Computed values

- titanium orthosilicate (#82): MACE-MPA-0 (machine-learned potential) mean atomic volume 19 A^3/atom
- Li2I3 (R-3c), at 8 GPa: SCAN DOS within ~0.2 eV of EF 0.439 states/eV per atom
- Ni6 Pd1 Pt1 (#123): DFT-PBEsol ΔHf 0.0 eV atom⁻¹
- O6 Si2 Sn1 (#21), -1.2% [010] uniaxial strain: rigid-ion Morse (force field) elastic strain energy 0.497 meV per atom, uniaxial stress (+ tensile, − compressive) -0.780 GPa
- N6 Ta5 W1 (#8): DFT-r2SCAN DOS within ~0.4 eV of EF 0.237 states/eV per atom
- Ni1 Pt1 Sn2 Zr2 (#160), +3% [1-100] uniaxial strain: DFT-r2SCAN direction-averaged hole mass mh (harmonic mean) 0.524 mₑ
- Cd1 S1 Sn1 Te1 (#160): DFT-PBEsol DOS within ~0.2 eV of EF 0.134 states/eV per atom
- 2H-tungsten disulphide (#194), +3% isotropic strain within the (0001) plane: rVV10 strain component in the direction normal to (0001) -1.285 %
- MgCdHF3 (Cmcm), +1% biaxial strain in the (001) plane: GLLB-SC direction-averaged hole mass mh (harmonic mean) 2.660 mₑ
- F6 Mn1 Na1 Pd1 (#102): PBE+U lattice constant a 4.934 angstrom, c-axis length 10.20 angstrom
- As3 B1 Ga2 (#156), at p = 0.5 GPa: DFT-PBE mean atomic volume 20 A^3/atom
- Ca1 Fe1 Nd2 O6 (#148): DFT-PBEsol mass per unit volume 6.452 g/cm³, average distance from each atom to its closest neighbor 2.011 angstrom, lattice constant a 5.747 angstrom, c-axis length 12.97 angstrom, average Nd-site bond length (6 nearest neighbors) 2.391 angstrom
- Al1 C1 Cr1 (#166): DFT-PBE DOS within ~0.2 eV of EF 0.796 states/eV per atom
- O6 Si2 Ti1 (#21): DFT-PBEsol mean atomic volume 16 A^3/atom
- As1 In6 P5 (#8), +1% [001] uniaxial strain: DFT-PBEsol longest center-to-vertex distance in the As coordination polyhedron 2.620 angstrom, mean strain normal to the load axis -0.280 %
- Co1 Rh1 (#156): MACE-MPA-0 (machine-learned potential) elastic modulus C44 105.3 GPa, Poisson's ratio (Hill) 0.280, longitudinal wave velocity of the polycrystalline aggregate 6.125 km/s, transverse sound velocity vt of the polycrystalline aggregate 3.384 km/s, Debye temperature from elastic constants 478.4 K
- Hf1 O8 Si2 W1 (#44), +2% isotropic strain within the (001) plane: PET-OMat-S (machine-learned potential) elastic strain energy 9.193 meV per atom, half-trace of the in-plane stress tensor (compression negative) 6.798 GPa
- Fe1 Mn1 S1 Se1, 2D form: WC (remark: doubtful) magnetization M 0.3 μ_B/atom
- La2 Na2 O10 Ti3 (#139): PET-OMat-S (machine-learned potential) mean atomic volume 13 A^3/atom [expt.: volume 12.36 Å³/atom (diffraction)]
- α-cobalt (#194): WC DOS within ~0.2 eV of EF 0.838 states/eV per atom, mean Fermi speed 3.779 10⁵ m/s, spin polarization near EF -59.29 %, largest single-site spin moment (m_max) 1.620 Bohr magnetons [expt.: ordered moment 1.71 μB (powder, for Co)]
- trigonal Te (P3121): PBE+D3(BJ) softest optical mode frequency at q = 0 (negative if unstable) 80.94 cm⁻¹
- Hg2SeTe (R-3m): DFT (LDA) calculated electronic band gap 0.0 eV
- S1 Se3 W1 Zr1 (#156): GFN1-xTB (tight binding) (remark: doubtful: it relaxed to a cell whose proportions differ from the given one's by over 8%) bulk modulus 51 GPa
- Co6 Li1 P4 (#187): DFT-r2SCAN DOS within ~0.4 eV of EF 0.523 states/eV per atom